Calculated properties

FeAsS (P2$_{1}$/c), biaxially strained by -4.5% in the (100) plane by LDA (remark: doubtful) => volume 12.8 Å³/atom [measured: unstrained FeAsS (P21/c): volume 14.62 Å³/atom (diffraction)]
CuZnCr4O8 (I-4m2) by GGA-PBEsol => volume 10.0 Å³/atom
ordered Al$_{0.75}$Ga$_{0.25}$P (Cm), uniaxially strained by +3.6% along [010] by GFN1-xTB (tight binding) => volume 22.1 Å³/atom
BaAl2HfO6 (P21/m) by GGA-PBEsol => volume 13.7 Å³/atom
SnMoSe4 (P2/m) by LDA => volume 22.2 Å³/atom
HfHg$_{2}$ (Fd$\bar{3}$m) by GGA-PBEsol => volume 20.9 Å³/atom
violarite (FeNi2S4) (Fd-3m), -1.5% biaxial strain in the (111) plane by CHGNet 0.3.0 (machine-learned potential) => volume 14.6 Å³/atom [measured: unstrained FeNi2S4 (Fd-3m): volume 15.14 Å³/atom (diffraction)]
NiSi2 (Fm-3m) by GGA-PBE => volume 13.6 Å³/atom [measured: volume 13.17 Å³/atom (diffraction)]